Calculated properties

[r²SCAN] monoclinic C₂₆H₁₂Br₄FeO₂S₁₂ in C2/c, (001) biaxial strain, ε_∥ = +2%, ε_⊥ = 0: near-Fermi-level density of states (DOS, window half-width ≈ 0.4 eV) = 0.078 states/eV per atom, degree of spin polarisation around E_F = -15.72 %, largest on-site spin moment = 3.852 μB
[GGA-PBEsol] orthorhombic Al₄Co₂TaTi in Pmm2: average volume per atom = 13.9 Å3/atom
[rVV10] triclinic C₉H₅N in P-1, biaxial ε_∥ = +1.5%, (010) plane: average volume per atom = 11.1 Å3/atom; vs measured: unstrained C9H5N (P-1): volume = 11.28 Å³/atom (120 K, diffraction)
[PET-OMat-S (machine-learned potential)] orthorhombic In₄AgLiSr₂Si₂ in Amm2: Hill-averaged shear modulus G_H = 23.02 GPa, Young's modulus (Voigt–Reuss–Hill average) = 58.48 GPa, ν_VRH = 0.270, polycrystalline longitudinal elastic wave velocity v_l = 3.669 km s⁻¹, S-wave velocity of the polycrystalline material = 2.058 km s⁻¹, Debye temperature from elastic constants = 234.4 K
[DFT-LDA] HSbS2 in C2/m: average volume per atom = 19.3 Å3/atom
[r²SCAN] orthorhombic SnInCuSe₄ in Imma: average volume per atom = 24.2 Å3/atom
[PET-OMat-S (machine-learned potential)] hexagonal GaRuU in P-62m, uniaxial strain ε = +2.25% along [0001]: E_strain = 3.540 meV/atom, uniaxial stress (+ tensile, − compressive) = 2.768 GPa
[r²SCAN] trigonal SnGeSi₂O₈ in P3: CBM effective mass = 0.64 m₀
[PET-OMat-S (machine-learned potential)] tetragonal NiNa₂H₄ in I4/mmm (remark: without LO-TO splitting): highest Γ-point phonon frequency = 1457 cm-1
[GGA-PBEsol] orthorhombic Ir₂Au₃PtFe₂ in Pmmm, biaxial ε_∥ = +0.8%, (010) plane: near-Fermi-level density of states (DOS, window half-width ≈ 0.2 eV) = 1.019 states/eV per atom, degree of spin polarisation around E_F = -48.95 %, largest on-site spin moment = 3.156 μB, E_strain = 1.327 meV/atom, average in-plane stress (σ_xx + σ_yy)/2 (tensile > 0) = 1.832 GPa
[r2SCAN+rVV10] LiNbO3-type MgTiO3 in R3c, -2% biaxial strain in the (0001) plane: computed E_gap = 3.89 eV; vs measured: unstrained MgTiO3 (R-3): band gap = 3.7 eV (298 K)
[r²SCAN] TiZn2Al5 in C2/m, -2% biaxial strain in the (010) plane: average volume per atom = 15.4 Å3/atom
[vdW-DF3-opt2] Na3Ba3P2Bi in P-62m, at 3 GPa: directional harmonic mean hole mass ⟨1/m_h*⟩⁻¹ = 0.295 m₀
[HSE] rhombohedral Ta₂ZrSiC₄ in R3m: computed E_gap = 0.00 eV
[GGA-PBEsol] rhombohedral Al₂CoFe₄ in R-3m, under an applied pressure of 4 GPa: degree of spin polarisation around E_F = 26.92 %, largest on-site spin moment = 2.015 μB, magnetocrystalline anisotropy per atom (positive favours an easy axis over an easy plane) = 0.087 meV/atom, magnetocrystalline anisotropy energy per unit volume (positive values favor an easy axis) = 1.269 MJ/m³, local orbital moment on the most magnetic species = 0.039 μB
[HSE06+D3(BJ)] C7H10O5 in P21, at 1.5 GPa (remark: doubtful): directional harmonic mean hole mass ⟨1/m_h*⟩⁻¹ = 5.800 m₀